Tl4V2O7 (space group P-3m1, #164), [1-100] axis strained by +2%, remaining dimensions unchanged by PET-MAD-S 1.6 (machine-learned potential) => E_strain 1.171 meV per atom, longitudinal stress in uniaxial tension (+) or compression (−) 0.966 GPa
S (space group P3_121, #152), (11-20) biaxial strain, ε = +2.4% by HSE06@PBE => computed bandgap 2.50 eV [measured: unstrained S (Fddd): band gap 2.65 eV (298 K)]
B3As2Sb (space group Imm2, #44), constrained to the B3P2Sb lattice by revPBE+D3(BJ) => incompressibility 203 GPa
rutile HfO2 (space group P42/mnm) by PET-MAD-S 1.6 (machine-learned potential) => elastic tensor component C44 109.2 GPa, Poisson's ratio νH in the Hill approximation 0.291, aggregate compressional wave velocity VP 6.293 km/s, vt (polycrystal) 3.419 km/s, ΘD (elastic) 488.9 K [measured: HfO2 (P21/c): Debye temperature 484 K (polycrystal, from elastic constants, from sonic-resonance elastic moduli); HfO2 (phase not stated): Poisson's ratio 0.25 (bulk value)]
NaAgTa2O6 (space group R3, #146), at 2 GPa by AM05 => conduction-band effective mass 0.45 m_0
Ti2HfCN2 (space group P3m1) by vdW-DF-cx => average DOS within approximately ±0.2 eV of the Fermi level 0.358 states/eV per atom
La4Y2O9 (space group C2/m, #12) by PBEsol => minimum first-shell distance around La 2.323 angstrom, longest La–neighbour distance in the first coordination sphere 2.795 angstrom
Fe3Co2Ni (space group P2/m, #10), (100) biaxial strain, ε = +2% by MACE-MPA-0 (machine-learned potential) => E_strain 10.20 meV per atom, average in-plane normal stress (+ tensile, − compressive) 6.698 GPa
beta-NaS, at 2 GPa by r2SCAN => conduction-band effective mass 0.54 m_0
W2Ta (space group Fmmm, #69) by PBEsol (remark: without LO-TO splitting) => highest phonon wavenumber at q = 0 (without LO–TO splitting) 195 1/cm
ordered Ba0.5Sr0.5HfO3 (space group P4/mmm, #123), shear strain of +6.75% between the [001] and [110] directions by SevenNet-l3i5 (machine-learned potential) => E_strain 17.08 meV per atom, shear stress 5.615 GPa
ordered Cd0.2Zn0.8Se (space group I-4m2, #119), (001) biaxial strain, ε = +1.2% by PBE => computed bandgap 0.91 eV [measured: Cd0.2Zn0.8Se (alloy, zincblende, F-43m): band gap 2.37 eV (film, 300 K, spectroscopic ellipsometry)]